Calculations on Sm₂MnTiO₆ (P2₁/c) with HSE (remark: 4f levels left out) yield a theoretical smallest direct gap of 3.24 eV.
With HSE, we obtain for LuScSnI2 (P2/m) a theoretical smallest direct gap of 0.22 eV.
With HSE, we obtain for Na2BaTiO4 (I-42m) a theoretical smallest direct gap of 5.89 eV.
Calculations on CaSnSe₂ (R3̄m) with HSE yield a theoretical smallest direct gap of 1.44 eV.
Calculations on CaMg(TeO₃)₂ (P3m1) with GGA-PBE yield a theoretical smallest direct gap of 4.23 eV.
Calculations on UNI₂ (Immm) with r2SCAN+rVV10 yield a theoretical smallest direct gap of 0.75 eV.
Calculations on Sr2MnO3F (P4/nmm) with r2SCAN+rVV10 yield a theoretical smallest direct gap of 1.11 eV.
Calculations on LaRh(BO3)2 (R-3) with HSE yield a theoretical smallest direct gap of 4.00 eV.
Calculations on AgBi2SbO6 (R3) with HSE yield a theoretical smallest direct gap of 3.97 eV.
Calculations on BeFe₂O₄ (Pnma) with r2SCAN+U yield a theoretical smallest direct gap of 1.86 eV.
With r2SCAN+rVV10, we obtain for RbSbTe₂ (R3̄m) a theoretical smallest direct gap of 1.46 eV.
Calculations on CsCrF₄ (Cmcm) with r2SCAN+U yield a theoretical smallest direct gap of 3.27 eV.
Calculations on CrTiF₆ (R3̄) with HSE yield a theoretical smallest direct gap of 2.61 eV.
Calculations on SrGeOSe₂ (P2₁2₁2₁) with HSE yield a theoretical smallest direct gap of 3.44 eV. Experimentally, it has a band gap of 3.16 eV (orthorhombic).
Calculations on Li₂LuBiI₆ (P2₁/m) with HSE yield a theoretical smallest direct gap of 1.71 eV.
Calculations on hexagonal Mg₃BN₃ with r2SCANh yield a theoretical smallest direct gap of 2.51 eV, a crystallographic density Dx of 2.42 g cm⁻³ and a formation energy ΔEcp relative to the most competing phases of 20 meV atom⁻¹. Experimentally, it has a density of 2.39 g/cm³ (hexagonal, Mg3BN3(I), low-pressure phase).
With HSE, we obtain for Rb₄LiAgO₄ (C2/m) a theoretical smallest direct gap of 3.17 eV and a crystallographic density Dx of 4.81 g cm⁻³.
Calculations on Cs₆In₂Pb₃Sn₄ (P1) with HSE yield a theoretical smallest direct gap of 1.28 eV.
Calculations on TlZnScTe₃ (R3m) with HSE yield a theoretical smallest direct gap of 1.52 eV.
Calculations on LuAgOSe (P4/nmm) with HSE yield a theoretical smallest direct gap of 1.88 eV.
Calculations on HgPtCl₆ (R3) with r2SCAN+rVV10 yield a theoretical smallest direct gap of 2.19 eV.
Calculations on MgF₂ (P4₂/m) with GGA-PBE yield a theoretical smallest direct gap of 7.14 eV. As measured, MgF2 (P42/mnm) has a band gap of 12.4 eV (reflectance).
With HSE06+D3, we obtain for Cu₃I₂Cl (Cc) a theoretical smallest direct gap of 2.56 eV and a crystallographic density Dx of 5.56 g cm⁻³.
Calculations on NaOH (Pnma) with GGA-PBE yield a theoretical smallest direct gap of 3.09 eV.